Simulation summary

According to PBEsol, trigonal ordered CdSe₀.₇₅Te₀.₂₅ (No. 156) has an average volume per atom of 29.4 Å3/atom.
At the GW (G₀W₀@PBE) level, layered hexagonal AlN (input structure in space group P63/mmc) shows a theoretical E_gap of 4.77 eV. When AlN (wurtzite, P63mc) is measured, the band gap is 6.2 eV (300 K, direct).
At the SevenNet-0 (machine-learned potential) level, rutile MgF2 (P42/mnm) shows an average volume per atom of 11.3 Å3/atom. Measurements on it find a volume of 10.87 Å³/atom (diffraction).
At the PBE0 level, cubic SnBaO₃ (initialized in Pm-3m symmetry) shows a theoretical E_gap of 3.26 eV. Experiment gives it a band gap of 2.99 eV (cubic perovskite, single crystal, 298 K, indirect, melt-grown, undoped, optical absorption).